Calculated properties

Al3AsP2 (P3m1)
functional: PET-MAD-S 1.6 (machine-learned potential)
bulk modulus B0: 75 GPa

Zn3S2Se (P3m1)
functional: r²SCAN
calculated direct band gap: 2.178 eV

Mo2Se8SnW (P-6m2)
functional: LDA
density of states within about 0.4 eV of the Fermi energy: 0.196 states/eV per atom

AlAs (P63/mmc)
functional: HSE06+D3(BJ)
calculated VBM–CBM gap: 0.00 eV
lab value: AlAs (F-43m): band gap = 2.16 eV

IrCu7 (P4/mmm), -1.5% uniaxial strain along [110]
functional: SevenNet-l3i5 (machine-learned potential)
average volume per atom: 12.3 Å3/atom

Ga4SSe3 (P3m1), +1.2% shear strain between [11-20] and [0001]
functional: LDA
effective mass of electrons: 0.14 m0

Ga3InS2Se2 (P3m1)
functional: GW (G₀W₀@PBE)
calculated VBM–CBM gap: 1.85 eV

CdF3H3Ti (Pmmm), -1.2% uniaxial strain along [010]
functional: SevenNet-0 (machine-learned potential)
E(ε) − E(0): 1.315 meV/atom
uniaxial stress (+ tensile, − compressive): -1.986 GPa

NbO6SnSr2 (P4/mmm), at 12 GPa
functional: PBEsol
average volume per atom: 12.5 Å3/atom

Al3As4Ga5Sb4 (Cm), +1% uniaxial strain along [100]
functional: LDA
E(ε) − E(0): 0.807 meV/atom
uniaxial stress (+ tensile, − compressive): 1.092 GPa

rutile GeO2
functional: PBE
calculated VBM–CBM gap: 1.58 eV
lab value: band gap = 4.68 eV (rutile, 10 K, optical absorption)

gamma-Ge3N4 (Fd-3m)
functional: GLLB-SC
remark: doubtful
reciprocal of the direction-averaged inverse hole effective mass: 0.921 m0

Al2NP (R3m), +1.5% biaxial strain in the (0001) plane, other dimensions held
functional: revPBE
lowest zone-centre optic mode frequency (negative when imaginary): 154.1 cm⁻¹

AsCd2Cl (P3m1)
functional: PBE
bulk modulus B0: 23 GPa

Li3Zn (Fm-3m)
functional: MACE-MPA-0 (machine-learned potential)
remark: without LO-TO splitting
ω_max(Γ): 350 cm⁻¹

BaNi8Sn2Zr (Cmmm)
functional: PBEsol
density of states within about 0.4 eV of the Fermi energy: 0.949 states/eV per atom

BiCl2CuO (Cmcm)
functional: MS2
calculated direct band gap: 0.216 eV

wurtzite InAs (P63mc)
functional: PBEsol
average volume per atom: 28.1 Å3/atom
lab value: InAs (F-43m): volume = 27.79 Å³/atom (diffraction)

EuGa2S2Se2 (Pm), +1.5% biaxial strain in the (001) plane
functional: PBE
net magnetization: 1.00 μB per atom

CuPt-ordered In2PAs (R3m), +3% biaxial strain in the (0001) plane
functional: rSCAN
remark: doubtful: the gap is so narrow that the bands may be crossed or inverted
calculated VBM–CBM gap: 0.11 eV

Hf8N5 (P-4m2)
functional: rSCAN
density of states within about 0.4 eV of the Fermi energy: 0.417 states/eV per atom

perovskite O3SrV, spins ferromagnetic
functional: PBEsol
average volume per atom: 11.1 Å3/atom
lab value: O3SrV (Pm-3m): volume = 11.32 Å³/atom (diffraction)

Ba2O6TiZr (P4/mmm)
functional: SevenNet-0 (machine-learned potential)
lowest zone-centre optic mode frequency (negative when imaginary): -329.9 cm⁻¹

T′-CuO4Pr2, -0.5% biaxial strain in the (001) plane
functional: MACE-MPA-0 (machine-learned potential)
E(ε) − E(0): 0.710 meV/atom
mean in-plane stress (negative in compression): -1.601 GPa

GeO4Si (Cmmm), +1.6% biaxial strain in the (001) plane
functional: PBEsol
largest Si–ligand distance in the first coordination shell: 1.836 Å
strain perpendicular to the (001) plane: -0.863 %

SnFeGe (Ima2), spins alternating (100) planes
functional: r²SCAN
remark: doubtful
density of states within about 0.4 eV of the Fermi energy: 0.799 states/eV per atom

AgRu2Ta (Fm-3m), at 10 GPa
functional: PBEsol
average volume per atom: 14.5 Å3/atom

KLaTi2O6 (Amm2), -0.5% biaxial strain in the (001) plane
functional: PET-OMAD-S (machine-learned potential)
remark: without LO-TO splitting
ω_max(Γ): 728 cm⁻¹

Ba3ZrTi2O9 (P4/mmm), +1.5% biaxial strain in the (100) plane
functional: PBEsol
effective mass of electrons: 0.64 m0

Co2Ir (P-3m1), +0.8% biaxial strain in the (0001) plane
functional: SevenNet-l3i5 (machine-learned potential)
average volume per atom: 12.5 Å3/atom

tetragonal PbTiO3 (P4mm), +1% biaxial strain in the (110) plane
functional: GW (G₀W₀@PBE)
calculated direct band gap: 4.016 eV

FeMnNi2 (Pmmm)
functional: PBEsol
density of states within about 0.4 eV of the Fermi energy: 0.963 states/eV per atom
maximum spin magnetic moment on a single atom: 2.843 μB